First-principles data

crystal  symmetry  system  functional  remark  result  experimental value
Al6P5As  C222  Hg substituting for Al (next to 1 As and 3 P), 1 in 24  DFT-LDA  doubtful: it includes the strain energy of another functional's geometry  energy of substitution 2.39 eV  -
C3TaTi2  P-3m1, no. 164  P(C) (next to 3 Ta and 3 Ti), sublattice concentration 1/12  DFT (PBEsol)  -  energy of substitution 1.48 eV  -
TeO3  R-3c  W substituting for Te, 1 in 8  DFT (PBEsol)  -  computed largest energy gap near the Fermi level 1.672 eV; computed energy gap between occupied and unoccupied states 1.672 eV  undoped TeO3 (R-3c): band gap 3.1 eV (reanalysis of a published diffuse reflectance spectrum)
BiSb3Te6  P21/m, no. 11  (010) surface, film thickness 6.4 Å  HISS  -  computed min. direct gap 0.467 eV  bulk BiSb3Te6 (alloy, R-3m): band gap 0.17 eV (FTIR absorption edge)
CrTa3  -  (110) surface slab, around 9 angstroms thick, outermost chromium swapped out for manganese  optPBE-vdW  -  electron work function 4.70 eV  -
Co3Ir2  I4/mmm, no. 139  -  DFT (PBEsol)  -  mean density of states in a window of roughly ±0.4 eV centred on EF 1.213 states/eV per atom; spin polarization around the Fermi energy -28.66 %; largest local magnetic moment (spin contribution) 1.746 μB  -
Li2CaI4  C2/m  (110) surface, 8.6 Å film  DFT-LDA  -  E_vac − E_VBM 6.65 eV  -
dinickel silicide (Ni2Si)  Pmmn, no. 59  Si(Ni)^0 (13-fold site), 36-atom host supercell, Si-rich regime  PET-OMAD-S (machine-learned potential)  -  defect formation energy 0.27 eV  -
Ag2TlAlS4  I-4  -  r2SCAN meta-GGA  doubtful  directional harmonic mean hole mass ⟨1/mh*⟩⁻¹ 0.692 mₑ  -
Cd5HgO6  C2/m, no. 12  (010) surface, film thickness 5.0 Å  HSE06 hybrid DFT  -  mean density of states in a window of roughly ±0.2 eV centred on EF 0.245 states/eV per atom  -
C2PSeTi4  P-6m2, no. 187  (11-20) surface, film thickness 4.8 Å  DFT (PBEsol)  -  electron work function 4.15 eV  -
LaAl2Si2  I4/mmm  neutral Si-on-Al antisite, 45-atom cell, from the pure elements  r2SCAN+SOC  -  defect formation energy 1.16 eV  -
ZrTi2Pt9  P4/mmm  Ta substituting for Ti, 1 in 4  WC  doubtful: it includes the strain energy of another functional's geometry  energy of substitution 1.12 eV  -
C2GaTi4  Cmcm, no. 63  Va(Ti)^0 (14-fold site), 42 atoms per supercell  HSE06 hybrid DFT  -  mean density of states in a window of roughly ±0.4 eV centred on EF 0.378 states/eV per atom  -
OZn2Zr4  P-1, no. 2  -  r2SCAN meta-GGA  -  atomic volume 17.5 Å^3/atom  -
GeLi2S4Sr  I-42m, no. 121  (100) surface, film thickness 9.8 Å  r2SCAN meta-GGA  doubtful: it includes the strain energy of another functional's geometry  surface energy per unit area 0.50 J/m2  -